Computed values

crystal; symmetry; case; method; result; experimental value
LaAgRu4O12; C2/m; -; DFT-r2SCAN; magnetic moment 0.00 μB per atom; -
AlAsO4; Cmmm; temperature: 300; DFT-r2SCAN; lattice thermal conductivity along c at 300 K by the Boltzmann equation in r2SCAN 69.15 W/(m K); -
SeO2; P63/m; -; DD-RSH-CAM with spin-orbit coupling; calculated band gap 7.20 eV; -
Sc2MgNi; F-43m; -; DFT-r2SCAN; bulk modulus 73 GPa; -
FeSbO2F2; C2/c; -; r²SCAN+U; volume 13.3 Å³ per atom; volume = 13.15 Å³/atom (293 K, diffraction)
AlGe8Sb; Imm2; -; r²SCAN+rVV10; "shear modulus 48 GPa; Young's modulus 116 GPa"; -
Ba3SbN; P6_3/mmc; -; DFT-r2SCAN; formation energy -1.05 eV per atom; -
SmScO3; Pnma; -; r²SCAN, at 300 K with vibrations; volume at 300 K with vibrations by r2SCAN 12.81 Å³ per atom; volume = 12.70 Å³/atom (diffraction)
KBiTe2; Fd-3m; temperature: 300; Boltzmann equation in PET-MAD, on a structure that the potential relaxed and DFT didn't; "mean lattice thermal conductivity at 300 K by the Boltzmann equation in a learned potential 0.83 W/(m K); lattice thermal conductivity in its best direction at 300 K by the Boltzmann equation in a learned potential 0.83 W/(m K); lattice thermal conductivity in its worst direction at 300 K by the Boltzmann equation in a learned potential 0.83 W/(m K); ratio of the best direction's lattice thermal conductivity to the worst's at 300 K by the Boltzmann equation in a learned potential 1.00; mean lattice thermal conductivity with one isotope of each element at 300 K by the Boltzmann equation in a learned potential 0.83 W/(m K); mean width of the phonons, as a share of their frequency, at 300 K by the Boltzmann equation in a learned potential 7.21 %"; -
Cs6ZnTl6Ge6; R-3; -; DFT-r2SCAN; "Debye mean of the sound speeds 0.88 km/s; highest sound speed in any direction 1.94 km/s; lowest sound speed in any direction 0.53 km/s; acoustic impedance of a polycrystal 8.8 MRayl; least lattice thermal conductivity at 300 K by Cahill's model 0.16 W/(m K)"; -
(111) Sr2PbO4-type Mn2GeO4 surface; -; -; r²SCAN+U; surface energy 0.99 J/m²; -
YScSe3; Pnma; -; DFT-r2SCAN; "density 5.07 g/cm³; energy above competing phases 23 meV/atom; cohesive energy 5.21 eV/atom"; -
(211) Sc2Zr2O surface; Fd-3m; -; r²SCAN+rVV10; surface energy 1.19 J/m²; -
HgGa2Si6Se2; R-3m; -; r²SCAN+rVV10; volume 23.1 Å³ per atom; -
Mg4O; R-3m; spin-orbit: if heavy; phonons alone in r²SCAN, at 300 K; "phonon-limited resistivity at 300 K in r2SCAN, with any correction for spin-orbit coupling 7.24 μΩ cm; mean free path of electrons at 300 K in r2SCAN, with any correction for spin-orbit coupling 19.9 nm"; -
KInSn2Ge3; Cmc2_1; -; DFT-r2SCAN; formation energy -0.14 eV per atom; -